monoclinic GaAlO₃ in No. 8, external pressure of 10 GPa by PBE0@PBE -> calculated lowest direct bandgap 6.026 eV [experiment: GaAlO3 (alloy, R-3c): band gap = 6.45 eV (film, XPS energy-loss onset)]
Ga2PAs in F-43m by hybrid DFT (HSE06) -> calculated lowest direct bandgap 1.863 eV [experiment: GaP0.5As0.5 (alloy, F-43m): smallest direct gap = 2.04 eV (polycrystal, 1e+17 carriers per cm³, 300 K, electroreflectance)]
zincblende Si₀.₅Ge₀.₅ by DFT-PBE -> calculated lowest direct bandgap 1.307 eV
wurtzite AlSb, (0001)-plane biaxial strain: +1.6% by DFT-PBE -> calculated lowest direct bandgap 0.730 eV [experiment: unstrained AlSb (F-43m): smallest direct gap = 2.27 eV (300 K)]
Cu2Sc2S3Se in C2 by r2SCANh -> calculated lowest direct bandgap 2.157 eV
ZnO in F-43m by DFT-PBEsol -> calculated lowest direct bandgap 0.590 eV [experiment: band gap = 3.27 eV (zinc blende)]
monoclinic ordered Hf₀.₇₅Zr₀.₂₅Se₂ in No. 10, (100)-plane biaxial strain: +1.5% by HSE06@PBE -> calculated lowest direct bandgap 1.177 eV
natisite-type Li₂TiGeO₅ by hybrid DFT (HSE06) -> calculated lowest direct bandgap 5.786 eV
rhombohedral ordered Ba₀.₅Sr₀.₅TiO₃ in No. 160, (0001)-plane biaxial strain: +1% by GW (G0W0 from PBE) -> calculated lowest direct bandgap 3.647 eV [experiment: Ba0.5Sr0.5TiO3 (alloy, Pm-3m): smallest direct gap = 3.96 eV (film, optical transmittance)]
BaSrOS in P4/mmm by GW (G0W0 from PBE) -> calculated lowest direct bandgap 2.934 eV
ordered In₀.₅Ga₀.₅Se, 2D form by HSEsol -> calculated lowest direct bandgap 2.346 eV
Hf2ZrGeO8 in C222 by DFT (r2SCAN) -> calculated lowest direct bandgap 4.358 eV